Pd8Te [I4/mmm, tetragonal], uniaxial [001] strain of +2% by r2SCAN meta-GGA -> density of states within about 0.2 eV of the Fermi energy 0.959 states/eV per atom, strain energy per atom 1.105 meV per atom, σ (uniaxial, tension positive) 1.363 GPa
NbW2Au3 [P4/mmm], on the lattice of NbW2Ir3 by r2SCAN+SOC -> density of states within about 0.2 eV of the Fermi energy 0.882 states/eV per atom
TiNi2Si2 [P4/mbm], on the lattice of MoNi2Si2 by HSE06 hybrid DFT -> density of states within about 0.2 eV of the Fermi energy 0.335 states/eV per atom, spin polarization P close to the Fermi level -9.72 %
Sn2Ir2Cd [P-3m1, trigonal], (0001) in-plane biaxial strain of +2% by PBEsol+SOC -> density of states within about 0.2 eV of the Fermi energy 0.524 states/eV per atom
CdAuNi2 [P4/mmm, tetragonal], uniaxial [100] strain of -0.5% by r2SCAN+SOC -> density of states within about 0.2 eV of the Fermi energy 0.969 states/eV per atom, Fermi-surface average of vF 2.801 10⁵ m/s, strain energy per atom 0.152 meV per atom, σ (uniaxial, tension positive) -0.366 GPa
ZrSc2Mg [P4mm, tetragonal] by DFT (PBEsol) -> density of states within about 0.2 eV of the Fermi energy 1.208 states/eV per atom, Fermi-surface average of vF 2.070 10⁵ m/s, Voigt–Reuss–Hill shear modulus 32.65 GPa, VRH Young's modulus 83.00 GPa, c11 109.5 GPa, c12 21.72 GPa
AlB2-type TiB2 [P6/mmm, hexagonal], uniaxial [11-20] strain of -1.5% by r2SCAN meta-GGA -> density of states within about 0.2 eV of the Fermi energy 0.130 states/eV per atom, strain energy per atom 4.019 meV per atom, σ (uniaxial, tension positive) -10.18 GPa
Ni2Y2Te [P-6m2, hexagonal], (0001) in-plane biaxial strain of -2% by AM05 -> density of states within about 0.2 eV of the Fermi energy 1.129 states/eV per atom
TiTaCN [Pmm2, orthorhombic] by r2SCAN-L -> density of states within about 0.2 eV of the Fermi energy 0.739 states/eV per atom, Fermi-surface average of vF 2.558 10⁵ m/s
rhombohedral Sb [R-3m, rhombohedral], (11-20) in-plane biaxial strain of +1% by DFT (PBEsol) (remark: doubtful: the k-mesh, or the interpolation on it, may be too coarse) -> density of states within about 0.2 eV of the Fermi energy 0.072 states/eV per atom
trigonal BaSi2 [P-3m1, trigonal] by DFT (PBEsol) -> density of states within about 0.2 eV of the Fermi energy 0.366 states/eV per atom, Fermi-surface average of vF 5.920 10⁵ m/s, Drude ħω_p (rms average over x, y and z) 4.047 eV, in-plane Drude plasma frequency 4.335 eV, ωp ∥ c 3.401 eV, bulk resistivity × MFP, directional mean 20.99 10⁻¹⁶ Ω m²
RuGe2 [C2/m], -0.5% uniaxial strain along [100] by r2SCAN+rVV10 -> density of states within about 0.2 eV of the Fermi energy 0.187 states/eV per atom, strain energy per atom 0.388 meV per atom, σ (uniaxial, tension positive) -1.559 GPa
Cu2Sb-type AlMnGe [P4/nmm, tetragonal], uniaxial [001] strain of -2% by DFT (PBEsol) -> density of states within about 0.2 eV of the Fermi energy 0.586 states/eV per atom, spin polarization P close to the Fermi level -60.72 %, highest spin moment of any atom 1.701 μ_B, strain energy per atom 4.495 meV per atom, σ (uniaxial, tension positive) -4.644 GPa [experiment: unstrained AlMnGe (P4/nmm): ordered moment = 1.4 μB (powder, for Mn, neutron diffraction)]
PtPdAgSi [P4mm] by M06-SX -> density of states within about 0.2 eV of the Fermi energy 0.175 states/eV per atom, Fermi-surface average of vF 11.58 10⁵ m/s
MoP [P-6m2], +1.5% biaxial strain in the (11-20) plane by mTASK -> density of states within about 0.2 eV of the Fermi energy 0.346 states/eV per atom, Fermi-surface average of vF 6.863 10⁵ m/s
Sc2Sn2Se5 [P-3m1, trigonal] by DFT-LDA -> density of states within about 0.2 eV of the Fermi energy 0.092 states/eV per atom
AlInYLa [F-43m, cubic], keeping the LaYInZn lattice by DFT (PBEsol) -> density of states within about 0.2 eV of the Fermi energy 0.460 states/eV per atom, Fermi-surface average of vF 4.581 10⁵ m/s
AlPd2La [R-3m, rhombohedral] by optB86b-vdW -> density of states within about 0.2 eV of the Fermi energy 0.518 states/eV per atom, Fermi-surface average of vF 5.375 10⁵ m/s
LaPt2PdSi2 [P-3m1] by WC -> density of states within about 0.2 eV of the Fermi energy 0.453 states/eV per atom
RuHfK2O6 [Fm-3m, cubic] by TM (remark: doubtful: the cells may be in different spin or electronic states, so their differences needn't come from the stated change) -> density of states within about 0.2 eV of the Fermi energy 0.447 states/eV per atom
Mo3V2 [R-3m, rhombohedral] by LDA (VWN) -> density of states within about 0.2 eV of the Fermi energy 0.620 states/eV per atom
Hf2N [P-3m1, trigonal] by HSE06 hybrid DFT -> density of states within about 0.2 eV of the Fermi energy 0.498 states/eV per atom, Fermi-surface average of vF 4.246 10⁵ m/s
GaZn2SrGe [Imm2, orthorhombic] by DFT (PBEsol) -> density of states within about 0.2 eV of the Fermi energy 0.217 states/eV per atom, Voigt–Reuss–Hill shear modulus 39.90 GPa, VRH Young's modulus 98.12 GPa, Drude ħω_p (rms average over x, y and z) 4.501 eV, bulk resistivity × MFP, directional mean 21.61 10⁻¹⁶ Ω m², Voigt-Reuss-Hill Poisson ratio ν_VRH 0.229
IrTiGe [P-6m2, hexagonal], [0001] axis strained by +1.5%, remaining dimensions unchanged by v2-sregTM -> density of states within about 0.2 eV of the Fermi energy 0.732 states/eV per atom, Fermi-surface average of vF 3.840 10⁵ m/s
Ru2LaB2 [I4/mmm, tetragonal] by HSE06 hybrid DFT -> density of states within about 0.2 eV of the Fermi energy 0.267 states/eV per atom
MgSi5 [P-6m2] by r2SCAN meta-GGA -> density of states within about 0.2 eV of the Fermi energy 0.370 states/eV per atom, Drude ħω_p (rms average over x, y and z) 12.44 eV, in-plane Drude plasma frequency 13.41 eV, ωp ∥ c 10.23 eV, bulk resistivity × MFP, directional mean 5.010 10⁻¹⁶ Ω m², product of resistivity and electron mean free path in the ab plane 4.460 10⁻¹⁶ Ω m²
Sn2AlLa [P-3m1, trigonal], keeping the LaAlGe2 lattice by DFT (PBEsol) -> density of states within about 0.2 eV of the Fermi energy 0.433 states/eV per atom
CaMg2Ag4 [I4/mmm] by vdW-DF2 (remark: doubtful) -> density of states within about 0.2 eV of the Fermi energy 0.370 states/eV per atom
Pd2PtCu [P4/mmm], on the lattice of Pd2PtAu by PBEsol+SOC -> density of states within about 0.2 eV of the Fermi energy 1.403 states/eV per atom, Fermi-surface average of vF 2.466 10⁵ m/s
Sc2SbSe [P4/mmm, tetragonal] by HSE06 hybrid DFT -> density of states within about 0.2 eV of the Fermi energy 0.353 states/eV per atom, Fermi-surface average of vF 6.813 10⁵ m/s, Voigt–Reuss–Hill shear modulus 49.00 GPa, VRH Young's modulus 121.9 GPa, c11 138.4 GPa, c12 71.56 GPa
Ni8CrV [P4/m, tetragonal], (001) in-plane biaxial strain of +2.4%, no out-of-plane cell relaxation by DFT (PBEsol) -> density of states within about 0.2 eV of the Fermi energy 1.385 states/eV per atom, strain energy per atom 18.85 meV per atom, average in-plane stress (tensile positive) 11.14 GPa
CaLuGaSi [Amm2] by HSE06 hybrid DFT -> density of states within about 0.2 eV of the Fermi energy 0.503 states/eV per atom